Within CAM-B3LYP, trigonal CsTa₃O₁₂Se₂ (No. 164) (on the r2SCAN structure) is found to have a calculated E<sub>gap</sub> of 7.3 eV. Within G0W0@r2SCAN, plus r2SCAN's shift by spin-orbit coupling, CaTa<sub>4</sub>O<sub>11</sub> (No. 182) (structure from r2SCAN relaxation) is found to have a calculated E<sub>gap</sub> of 5.3 eV. Experiment gives CaTa4O11 (P6322) a band gap of 4.5 eV (optical transmission). Within B3LYP, SeCl<sub>4</sub> (selenium(IV) chloride) (No. 15) (remark: it relaxed far from the starting structure) is found to have a calculated E<sub>gap</sub> of 4.6 eV. Within r2SCAN+rVV10, ZnBr2 (I41/acd) is found to have a calculated E<sub>gap</sub> of 3.7 eV. Within r2SCANh, olivine lithium nickel phosphate is found to have a calculated E<sub>gap</sub> of 4.8 eV. When LiNiPO4 (Pnma) is measured, the optical gap is 5.1 eV (powder, main absorption edge in diffuse reflectance). Within r2SCANh, gamma-trisilicon tetranitride (No. 227) (structure from r2SCAN relaxation) is found to have a calculated E<sub>gap</sub> of 4.8 eV. In the lab, Si3N4 (Fd-3m) shows a band gap of 5.05 eV (γ, spinel, direct). Within HSE06 hybrid DFT, Ag<sub>3</sub>CuS<sub>2</sub> (No. 141) (structure from r2SCAN relaxation) is found to have a calculated E<sub>gap</sub> of 1.0 eV. When it is measured, the band gap is 1.05 eV (jalpaite, 298 K, direct). Within OFR2, orthorhombic zinc monoantimonide (No. 61) is found to have a calculated E<sub>gap</sub> of 0.2 eV. As measured, it has a band gap of 0.5 eV (orthorhombic, indirect). Within TASK, CsBiGeS<sub>4</sub> (No. 14) (at the r2SCAN+rVV10 geometry) is found to have a calculated E<sub>gap</sub> of 2.7 eV. When CsBiGeS4 (monoclinic) is measured, the band gap is 2.28 eV. Within PBE0, Ba<sub>3</sub>Dy<sub>2</sub>P<sub>4</sub>S<sub>16</sub> (No. 60) (structure from r2SCAN relaxation) (remark: 4f levels left out) is found to have a calculated E<sub>gap</sub> of 4.1 eV. Within G0W0@r2SCAN, Bi<sub>3</sub>(TeO<sub>6</sub>)(BO<sub>3</sub>) (No. 173) (structure from r2SCAN relaxation) is found to have a calculated E<sub>gap</sub> of 4.5 eV. Within CAM-B3LYP, La<sub>2</sub>O<sub>2</sub>Te (lanthanum oxytelluride) (No. 139) (structure from r2SCAN relaxation) is found to have a calculated E<sub>gap</sub> of 5.5 eV.